Calculated properties

- marcasite FeS₂ (Pnnm, No. 58), +1% equibiaxial strain in (001): DFT-PBE mean atomic volume 14 Å³ per atom [observed: unstrained FeS2 (Pnnm): volume = 13.61 Å³/atom (diffraction)]
- ZrSnS3Te (P3m1): PBE+D3(BJ) mean atomic volume 24 Å³ per atom
- LiS (P-62m): DFT-PBE ΔHf -0.9 eV/atom
- Ga2 Nb1 (P6₂22, No. 180): DFT-PBE density 7.568 g/cm³, avg. NN distance rNN 2.704 Å, lattice parameter a 5.059 Å, c-axis length 6.901 Å, mean Ga-site bond distance (CN = 14) 3.012 Å
- face-centered cubic Rh: DFT (LDA) density of states N(E) averaged over approximately EF ± 0.2 eV 1.228 states/eV per atom, ⟨vF⟩ 6.391 10⁵ m/s
- SnO (Pmn21), -3% biaxial strain in the (010) plane, other dimensions held: r2SCAN+rVV10 (remark: doubtful) directional harmonic mean hole mass ⟨1/mh*⟩⁻¹ 0.913 m₀
- KZnF₃ fluoroperovskite: HSE06@PBE theoretical Eg (direct) 7.399 eV
- Mo1 S2, free-standing 2D crystal: BLYP theoretical bandgap energy 1.8 eV
- ω-Ti: DFT-PBEsol lattice parameter a 4.516 Å, c-axis length 2.799 Å, density 4.823 g/cm³, avg. NN distance rNN 2.671 Å, shortest Ti nearest-neighbor distance 2.607 Å [observed: a = 4.625, c = 2.813 Å (ω, hP2, metastable, decompressed); Ti (phase not stated): density = 4510 kg/m³ (100 K)]
- Be3 Co1 F9 Na1 (Cc, No. 9): DFT (r2SCAN) largest local magnetic moment (spin contribution) 2.790 μB
- bcc Fe (Im3̄m, No. 229), starting from orthorhombic Fmmm: MEAM (force field) VRH shear modulus G 86.81 GPa, polycrystalline Young's modulus (Hill) 223.2 GPa, energy relative to hcp -29.29 meV atom⁻¹, Poisson's ratio (Hill) 0.285, longitudinal sound speed in the polycrystalline material 6.051 km s⁻¹, vt (polycrystal) 3.315 km s⁻¹ [observed: shear modulus = 82.19 GPa (single crystal, resonant ultrasound at room temperature), Young's modulus = 211 GPa (bcc), Poisson's ratio = 0.29 (α, 298 K), longitudinal speed of sound = 5920 m/s (acoustic wave velocities), transverse speed of sound = 3.1 km/s (bcc, 298 K)]
- Ga2H3P3O9 (P63/m), on the lattice of Sc2H3P3O9: DFT-PBE conduction-band effective mass 0.67 m₀
- Ag11 Cu1 Sn4 (Fmm2, No. 42), +3% equibiaxial strain in (010): DFT-PBEsol density of states N(E) averaged over approximately EF ± 0.4 eV 0.263 states/eV per atom
- Pb1 S2 Zn1 (Pmmn, No. 59): DFT (LDA) lowest Γ-point phonon frequency excluding acoustic modes (imaginary reported as negative) -149.7 1/cm
- ordered Hg₀.₆₂₅Zn₀.₃₇₅S₀.₅Se₀.₅ (Cm, No. 8): Stillinger-Weber (force field) mean atomic volume 24 Å³ per atom
- hexagonal WC (P6̄m2, No. 187), -4.5% equibiaxial strain in (0001): DFT-PBEsol (remark: without LO-TO splitting) highest optical phonon frequency at Γ 670 1/cm
- ordered PbTi₀.₅Hf₀.₅O₃ (P4/mmm, No. 123): LDA+U (remark: doubtful) conduction-band effective mass 0.80 m₀
- Hf1 Pt1 Se3 Te1, free-standing 2D crystal: DFT (r2SCAN) (remark: doubtful) VBM depth below vacuum 4.6 eV
- VSi3C4 (P3m1): PET-OMat-S (machine-learned potential) lowest Γ-point phonon frequency excluding acoustic modes (imaginary reported as negative) 119.8 1/cm
- N2 Nb1 Zr1 (P3m1, No. 156): DFT (LDA) density of states N(E) averaged over approximately EF ± 0.4 eV 0.406 states/eV per atom
- Sc2AlN3 (P-3m1): hybrid DFT (HSE06) theoretical bandgap energy 1.4 eV
- Au2 Ge1 P1 Sb1 (Amm2, No. 38): DFT-PBE (remark: doubtful: it includes the strain energy of another functional's geometry) ΔHf 0.2 eV/atom
- NiAl5 (C2/m): DFT-PBE lattice parameter a 14.13 Å, b-axis lattice constant 2.850 Å, c-axis length 4.735 Å, density 3.573 g/cm³, avg. NN distance rNN 2.665 Å, angle between the a and c axes of the conventional cell 109.3 degrees
- Hf1 N2 Nb1 (P4/mmm, No. 123): LAK density of states N(E) averaged over approximately EF ± 0.2 eV 0.419 states/eV per atom